formula & symmetry & system & method & result & experiment \\
\hline
copper germanium telluride & No. 44 & ε_biax = -1% in the (010) plane & r²SCAN & unit-cell parameter a 4.245 angstrom; unit-cell parameter b 12.74 angstrom; unit cell dimension c 5.873 angstrom; crystallographic density D_x 6.092 g cm⁻³; avg. NN distance r_NN 2.554 angstrom; d_min(Cu–first shell) 2.539 angstrom & Cu2GeTe3 (Imm2): a = 4.212 Å (X-ray powder diffraction, on the paper's own axes); unstrained Cu2GeTe3 (cubic, F-43m): density = 6.11 g/cm³ (X-ray density from measured cell) \\
CrB-type tantalum monoboride & - & uniaxial [001] strain of -0.75% & r²SCAN & unit-cell parameter a 3.285 angstrom; unit-cell parameter b 8.697 angstrom; unit cell dimension c 3.132 angstrom; crystallographic density D_x 14.24 g cm⁻³; avg. NN distance r_NN 2.133 angstrom; d_min(Ta–first shell) 2.389 angstrom & TaB (Cmcm): a = 3.28, b = 8.67, c = 3.15 Å (polycrystal, X-ray diffraction, on the paper's own axes); unstrained TaB (orthorhombic, Cmcm): density = 14.29 g/cm³ (theoretical density) \\
Hg3Se2S & Cm & - & GGA-PBEsol & unit-cell parameter a 7.395 angstrom; unit-cell parameter b 4.278 angstrom; unit cell dimension c 10.49 angstrom; crystallographic density D_x 7.926 g cm⁻³; avg. NN distance r_NN 2.597 angstrom; mean S–neighbor distance (4 nearest neighbors) 2.571 angstrom & - \\
silver lanthanum molybdate & No. 82 & at a pressure of 5 GPa & r²SCAN & unit-cell parameter a 5.291 angstrom; unit cell dimension c 11.31 angstrom; crystallographic density D_x 5.941 g cm⁻³; avg. NN distance r_NN 1.888 angstrom; d_min(Ag–first shell) 2.467 angstrom; distance from Ag to its farthest first-shell neighbor 2.529 angstrom & - \\